First-principles data

trigonal Te in P3221, (0001) surface, 21.8 Å film; DFT-PBEsol; mean NN distance: 2.876 Å; film thickness (nucleus to nucleus): 18.99 Å; minimum atomic pair distance r_min: 2.789 Å
WSSe in P-6m2, neutral W-on-S antisite, 24-atom cell; rev-vdW-DF2; total spin moment m_s of the cell: 1.999 Bohr magnetons; largest atomic spin magnetic moment: 1.253 Bohr magnetons
BaTl2 in P63/mmc, (10-10) surface, 9.1 Å film; DFT (LDA); electronic density of states near the Fermi level (within about 0.2 eV): 1.048 states/eV per atom
CdNiCl4 in C2/m, sheet, 2 layers; DFT (LDA); magnetization M: 0.3 Bohr magnetons per atom
Al5GaAs6 in P31m, (10-10) surface, 12.1 Å film; DFT-PBEsol (remark: doubtful: it includes the strain energy of another functional's geometry); specific surface energy: 0.7 J/m2
trigonal B2NP in P3m1, no. 156, (11-20) surface plane, thickness t = 4.3 Å; MACE-MPA-0 (machine-learned potential); specific surface energy: 0.7 J/m2
rhombohedral ScBi2FeO6 in R3, no. 146; DFT (LDA); largest atomic spin magnetic moment: 4.079 Bohr magnetons
TiSnSe4 in P2/m, sheet, 1 layer; DFT-PBE (remark: doubtful: it includes the strain energy of another functional's geometry); energy of cleavage: 0.0 J/m2
PdPb2 in I4/mcm, (101) surface, 4.5 Å film; DFT-PBE; specific surface energy: 0.5 J/m2
orthorhombic ZrPtSi2 in Pmc2_1, no. 26, (010) surface plane, thickness t = 6.9 Å; DFT (r2SCAN); work function: 3.0 eV
monoclinic Sb2SSeTe in P2_1/m, no. 11, (010) surface plane, thickness t = 8.1 Å; DFT (r2SCAN) (remark: doubtful: it includes the strain energy of another functional's geometry); specific surface energy: 0.1 J/m2
Sc2O3 in P-3m1; rigid-ion Morse (force field); cell volume per atom: 12 Å^3/atom; vs experiment: Sc2O3 (Ia-3): volume = 11.96 Å³/atom (diffraction)
W4Mo in C2/m, (100) surface, 19.3 Å film; DFT-PBEsol; electronic density of states near the Fermi level (within about 0.2 eV): 0.630 states/eV per atom
trigonal TaWS3Te in P3m1, no. 156; DFT (LDA); electronic density of states near the Fermi level (within about 0.4 eV): 0.409 states/eV per atom
pyrite-type tin dioxide, (001) surface plane, thickness t = 7.7 Å; DFT-PBE; ionization potential: 7.4 eV; vs experiment: SnO2 (rutile, P42/mnm): ionisation energy = 8.5 eV
hexagonal CrSn2 in P6_222, no. 180, (0001) surface plane, thickness t = 12.4 Å; DFT-PBE; work function: 3.9 eV
tetragonal Zr2SnGeO8 in I-42m, no. 121; MACE-MPA-0+D3(BJ) (machine-learned potential); incompressibility: 216 GPa
orthorhombic Si3CGe2 in Imm2, no. 44; DFT-PBEsol; electronic density of states near the Fermi level (within about 0.2 eV): 0.090 states/eV per atom
CdZnNBr in R3m, (11-20) surface, 3.5 Å film; DFT-PBE; mean NN distance: 2.182 Å; film thickness (nucleus to nucleus): 2.438 Å; minimum atomic pair distance r_min: 1.914 Å
cubic BaSrHfTiO6 in F-43m, no. 216; hybrid DFT (HSE06) (remark: doubtful: it includes the strain energy of another functional's geometry); ΔE_mix vs. R3m BaSrTi2O6 and R3m BaSrHf2O6: 3.573 meV per atom
orthorhombic tridymite (silica) in C222_1, no. 20; DFT-PBE; cell volume per atom: 16 Å^3/atom; vs experiment: volume = 15.08 Å³/atom (diffraction)
Mn2SiGe in P21; DFT-PBEsol; cell volume per atom: 12 Å^3/atom
fluorite-type lanthanum dihydride, neutral native hydrogen interstitial (H_i), cell size N_atoms = 48; DFT (r2SCAN); electronic density of states near the Fermi level (within about 0.4 eV): 0.281 states/eV per atom
rhombohedral Cs3RbBr2I2 in R-3m, no. 166, (10-10) surface plane, thickness t = 4.5 Å; DFT-PBEsol; theoretical band gap E_g: 0.7 eV